When monoclinic Al1 Au1 S2 (P2/c, #13) ([001] axis strained uniaxially by +1.5%) is calculated with PET-OMat-S+D3(BJ) (machine-learned potential), the volume is 18.6 Å^3/atom.
We ran r2SCAN on monoclinic ordered Sn0.5Ge0.25Si0.25 (C2, #5) and found that its volume is 27.7 Å^3/atom.
We ran MACE-MPA-0 (machine-learned potential) on Cd5Se3Te2 (R3m) (+1.5% uniaxial strain along [0001]) and found that its volume is 33.0 Å^3/atom.
We ran MACE-MPA-0 (machine-learned potential) on monoclinic C3 Cr2 Ti2 (C2/m, #12) and found that its volume is 10.2 Å^3/atom.
When monoclinic Cl4 La4 S3 Se1 (Pm, #6) is calculated with SevenNet-l3i5 (machine-learned potential), the volume is 24.5 Å^3/atom.
We ran r2SCAN on rhombohedral ordered In0.6Ga0.4P0.6Sb0.4 (R3m, #160) and found that its volume is 27.0 Å^3/atom.
We ran r2SCAN on cubic Hf1 Ni1 Ru1 Sc1 (F-43m, #216) and found that its volume is 16.2 Å^3/atom.
When D1a WNi4 ([100] axis strained uniaxially by -1%) is calculated with r2SCAN, the volume is 11.3 Å^3/atom. Experiment gives unstrained WNi4 (I4/m) a volume of 11.67 Å³/atom (diffraction).
When TiRh4Al3 (I4/mmm) is calculated with r2SCAN+SOC, the volume is 13.6 Å^3/atom.
We ran PBEsol on triclinic Mo1 Ni10 V1 (P-1, #2) and found that its volume is 10.9 Å^3/atom.
When Cd3In2GaP3Se3 (Cm) (at 1 GPa) is calculated with PBEsol, the volume is 25.2 Å^3/atom.
When tetragonal PbTiO3 (P4mm) (+1.5% uniaxial strain along [110]) is calculated with WC, the volume is 12.4 Å^3/atom. In experiments on unstrained PbTiO3 (P4mm), the volume is 12.66 Å³/atom (90 K, diffraction).